Computed values

At the DFT-r2SCAN level, iron on the gallium site (site 1 of 2) in orthorhombic AlGa2InAs4 (No. 25) (1 in 8) shows a lattice parameter a of 4.081 Å, a b lattice parameter of 4.083 Å, a cell parameter along the c axis of 11.57 Å, a ⟨d⟩ from the doped site to its 4 NNs of 2.438 Å and a ΔV_atom/V_atom of -0.127 %.
At the DFT-r2SCAN level, hexagonal Ga3AuPd2Mg3 (No. 189) (remark: doubtful) shows a mean density of states in a window of roughly ±0.4 eV centred on EF of 0.291 states/eV per atom.
According to TASK, the neutral oxygen interstitial in monoclinic BiAcNa2Se4 (No. 10) (32-atom cell) has a theoretical widest gap in the density of states around EF of 2.396 eV and a theoretical E_LUMO − E_HOMO of 2.396 eV.
According to DFT-HSE06, germanium on the aluminum site (next to 6 Al, 3 Ta and 3 Zr) in trigonal Al2Ta3Zr3C4 (No. 156) (1 in 6) has a substitution energy of -0.30 eV.
At the DFT-r2SCAN level, a (101) slab of tetragonal Mn2TaTi3 (No. 123) (11.3 Å film) shows a work function φ of 3.70 eV.
According to DFT-r2SCAN, a (100) slab of orthorhombic AlNiRhY2 (No. 44) (8.2 Å film) has a mean density of states in a window of roughly ±0.2 eV centred on EF of 0.820 states/eV per atom.
At the vdW-DF3-opt1 level, rhombohedral Ir6Ta7 (No. 166) (remark: doubtful: it includes the strain energy of another functional's geometry) shows a formation energy of -0.51 eV/atom.
At the r2SCAN+rVV10+SOC level, mercury on the indium site in cubic InPdZrLi (No. 216) (1 in 8) shows a substitution energy of 0.94 eV.
According to EAM (force field), FePt2Ni (I-4m2) has a compression modulus of 217 GPa.
At the DFT-PBEsol level, potassium on the strontium site in orthorhombic Al4NiPt3Sr2 (No. 21) (1 in 6) shows a substitution energy of 1.88 eV.
According to DFT-PBEsol, orthorhombic Ga3InAs2Sb2 (No. 35) has a G_VRH of 30.82 GPa, an E_VRH of 78.03 GPa, a Hill-averaged Poisson ratio of 0.266 and a Vickers hardness predicted by an empirical model of 4.653 GPa.
At the MACE-MPA-0 (machine-learned potential) level, orthorhombic ZnTiZr4 (No. 65) shows a frequency of the lowest Γ-point optical mode (negative values denote imaginary frequencies) of 97.24 cm⁻¹.
According to WC, a (010) slab of monoclinic CdAg2SiS3Se (No. 8) (11.7 Å film) has an ionization potential of 5.76 eV.
At the DFT (LDA) level, the (11-20) surface of KMg2Cd2As3 (R-3m) (4.4 Å film) shows an ionization potential of 4.40 eV.
At the DFT-HSE06 level, sulfur on the oxygen site (next to 2 Al and 1 V) in orthorhombic VAlO4 (No. 30) (1 in 16) shows a substitution energy of 3.78 eV.
According to DFT-HSE06, a (101) slab of tetragonal Cu4Ag (No. 129) (10.7 Å film) has a work function φ of 4.27 eV.
At the DFT-PBEsol level, monoclinic AlGaO3 (No. 11) shows a theoretical energy band gap of 3.43 eV. In experiments on AlGaO3 (alloy, R-3c), the band gap is 6.45 eV (film, XPS energy-loss onset).
At the HSE12s level, rhombohedral NiPtFe2 (No. 166) shows a magnetic moment of 1.98 μB per atom.
At the DFT-r2SCAN level, copper on the platinum site in tetragonal Al6PtSr (No. 123) (1 in 4) shows a substitution energy of 2.47 eV.
According to DFT-r2SCAN, monoclinic Pt3Ir3Mo2 (No. 6) has a cell volume per atom of 14.9 Å³/atom.
At the r2SCAN+SOC level, orthorhombic BiLaTe (No. 62) shows a cell volume per atom of 33.3 Å³/atom.
At the HSE12s level, monoclinic Si2CGe (No. 6) shows a mean density of states in a window of roughly ±0.4 eV centred on EF of 0.077 states/eV per atom.
At the DFT-PBEsol level, a (0001) slab of hexagonal BiGa3 (No. 194) (11.5 Å film) shows an E_surf of 0.53 J m-2.
According to DFT-HSE06, a neutral vacancy on the aluminum sublattice (site 3 of 3) in tetragonal Al8NiY2 (No. 123) (33-atom cell) has a mean density of states in a window of roughly ±0.4 eV centred on EF of 0.263 states/eV per atom.
According to EAM (force field), the (10-10) surface of Pd3AgCu2 (P-3m1) (9.4 Å film) has an E_surf of 1.54 J m-2.
At the DFT-HSE06 level, iridium on the platinum site in rhombohedral PtCa2Si (No. 160) (1 in 7) shows a substitution energy of 0.71 eV.
At the DFT-r2SCAN level, Ti substituting for Zr (next to 6 Al, 7 Au and 1 Ni) in Zr2NiAu3Al2 (P3m1) (12.5% Ti) shows a mean density of states in a window of roughly ±0.4 eV centred on EF of 0.470 states/eV per atom.
According to DFT-PBEsol, the (001) surface of RbAgS3 (C2/c) (3.5 Å film) has an E_surf of 0.15 J m-2.
According to DFT-PBEsol, antiperovskite SnBa3O has a G_VRH of 28.05 GPa, an E_VRH of 68.53 GPa, an elastic tensor component C11 of 79.28 GPa, an elastic tensor component C12 of 21.92 GPa, an elastic tensor component C44 of 27.63 GPa and a Hill-averaged Poisson ratio of 0.222.
At the DFT-HSE06 level, a (010) slab of monoclinic MgLiCl2Br (No. 11) (11.3 Å film) shows a mean nearest-neighbor separation of 2.416 Å, a height difference between the highest and lowest nuclei in the film of 10.39 Å and a shortest interatomic distance d_min of 2.308 Å.
At the DFT-PBEsol level, hexagonal Co6BGe2 (No. 189) shows a density of 9.069 g/cc, a mean nearest-neighbor separation of 2.228 Å, a lattice parameter a of 6.313 Å, a cell parameter along the c axis of 2.704 Å and a mean interatomic distance between germanium and its 11 nearest neighbouring atoms of 2.464 Å.
According to DFT-PBEsol, a (100) slab of tetragonal AlGaPd (No. 107) (10.0 Å film) has a mean density of states in a window of roughly ±0.2 eV centred on EF of 0.253 states/eV per atom.